{"formula": "rock-salt CdS", "sg": "Fm-3m, no. 225", "case": "initially in the B1 phase", "xc": "PBEsol+D3(BJ)", "volume [A^3/atom]": 19.1, "experiment": "CdS (F-43m): volume = 24.81 Å³/atom (diffraction)"}
{"formula": "SnGe3Si2N8", "sg": "Pm, no. 6", "case": "-0.75% [100] uniaxial strain", "xc": "MACE-MPA-0 (machine-learned potential)", "volume [A^3/atom]": 12.6}
{"formula": "CoFe2", "sg": "Fmmm, no. 69", "case": "-3% (001) biaxial strain", "xc": "MACE-MPA-0 (machine-learned potential)", "volume [A^3/atom]": 11.3}
{"formula": "LuCu6Al6", "sg": "Immm, no. 71", "xc": "PET-OMAD-S (machine-learned potential)", "volume [A^3/atom]": 14.0}
{"formula": "CuAlC2O6", "sg": "R-3", "xc": "MACE-MPA-0 (machine-learned potential)", "volume [A^3/atom]": 9.7}
{"formula": "Ge3Si5", "sg": "Cmm2, no. 35", "case": "-1.6% [010] uniaxial strain", "xc": "r²SCAN", "volume [A^3/atom]": 20.8}
{"formula": "rutile GeO2", "sg": "P42/mnm", "xc": "r²SCAN", "volume [A^3/atom]": 9.4, "experiment": "volume = 9.22 Å³/atom (diffraction)"}
{"formula": "Sr2HfZrO6", "sg": "Fm-3m, no. 225", "case": "under 3 GPa pressure", "xc": "MACE-MPA-0 (machine-learned potential)", "volume [A^3/atom]": 14.2}
{"formula": "PbCdSnTe3", "sg": "Cm, no. 8", "case": "+4.5% [100] uniaxial strain", "xc": "GGA-PBEsol", "volume [A^3/atom]": 31.4}
{"formula": "ThGeSe", "sg": "I4/mmm, no. 139", "xc": "r²SCAN", "volume [A^3/atom]": 24.2}
{"formula": "SnGe", "sg": "R-3m", "xc": "PET-OMAD-S (machine-learned potential)", "volume [A^3/atom]": 28.5}
{"formula": "TiO", "sg": "P-62m", "xc": "GGA-PBE", "volume [A^3/atom]": 10.5, "experiment": "TiO (Fm-3m): volume = 9.89 Å³/atom (diffraction)"}
{"formula": "Cd2HgZnS4", "sg": "P3m1, no. 156", "case": "P3m1 ordered phase, 30% dissimilar pairs", "xc": "Stillinger-Weber (force field)", "volume [A^3/atom]": 23.5}
{"formula": "8H-SiC", "sg": "P63mc", "case": "-1.5% biaxial strain in the (10-10) plane", "xc": "GGA-PBEsol", "volume [A^3/atom]": 10.1, "experiment": "unstrained SiC (8-layer polytype, P63mc): volume = 10.34 Å³/atom (diffraction)"}
{"formula": "hcp Y", "sg": "P6_3/mmc, no. 194", "xc": "MACE-MPA-0 (machine-learned potential)", "volume [A^3/atom]": 32.4, "experiment": "volume = 33.79 Å³/atom (diffraction)"}
{"formula": "GaAsP2S6", "sg": "R3, no. 146", "xc": "vdW-DF-cx", "volume [A^3/atom]": 22.0}
{"formula": "Pd3NiSi4", "sg": "R3, no. 146", "xc": "GGA-PBE", "volume [A^3/atom]": 13.9}
{"formula": "Au4N3Cl3", "sg": "C2, no. 5", "case": "+3% [010] uniaxial strain", "xc": "PET-OMat-S (machine-learned potential)", "volume [A^3/atom]": 20.1}
{"formula": "sinoite (Si2N2O)", "xc": "SevenNet-0+D3(BJ) (machine-learned potential)", "volume [A^3/atom]": 11.9, "experiment": "volume = 11.81 Å³/atom (diffraction)"}
{"formula": "Be5Pd", "sg": "F-43m, no. 216", "xc": "BLYP", "volume [A^3/atom]": 9.1}
{"formula": "Na2PdC2", "sg": "P-3m1, no. 164", "case": "+1.2% (0001) biaxial strain", "xc": "PET-OMat-S (machine-learned potential)", "volume [A^3/atom]": 19.0}
{"formula": "Mg5Zn2O7", "sg": "Immm, no. 71", "xc": "r²SCAN", "volume [A^3/atom]": 9.4}
{"formula": "defect chalcopyrite ZnGa2Se4", "sg": "I-4", "case": "+3% biaxial strain in the (001) plane", "xc": "GGA-PBE", "volume [A^3/atom]": 25.8}
{"formula": "W3MoSe8", "sg": "Pmm2, no. 25", "case": "-1.5% [010] uniaxial strain", "xc": "PET-OMat-S+D3(BJ) (machine-learned potential)", "volume [A^3/atom]": 19.7}